Task: estimate the r2SCAN meta-GGA result for α-molybdenum(VI) oxide.
Answer: calculated widest DOS gap near the Fermi level E_F 2.314 eV and calculated gap between the highest occupied and lowest unoccupied levels 2.314 eV
In experiments on it, the band gap is 2.8 eV (powder, diffuse reflectance).

Q: What does HSE06 hybrid DFT give for Re incorporated on the In sublattice in pyrochlore indium germanate (sublattice concentration 1/8) (remark: doubtful)?
A: The calculated widest DOS gap near the Fermi level E_F is 2.311 eV.
When undoped In2Ge2O7 (C2/m) is measured, the band gap is 4.43 eV.